First-principles data

1. orthorhombic Mg2Cd3SSe4 in Imm2, orthorhombic: r²SCAN (remark: without LO-TO splitting) top zone-centre optical mode 307 cm^-1
2. monoclinic Cs2Ga2As2O in C2/m, monoclinic, +2.25% shear deformation between [100] and [010]: r²SCAN (remark: without LO-TO splitting) top zone-centre optical mode 639 cm^-1
3. monoclinic PdSe2 in P2_1/c, monoclinic, +2% (001) biaxial strain: optB88-vdW (remark: without LO-TO splitting) top zone-centre optical mode 232 cm^-1; vs experiment: unstrained PdSe2 (orthorhombic puckered pentagonal layered, Pbca): highest zone-centre phonon 271.5 cm⁻¹ (300 K, Raman)
4. NbSi3CGe3 in Pmm2: GFN1-xTB (tight binding) (remark: without LO-TO splitting) top zone-centre optical mode 752 cm^-1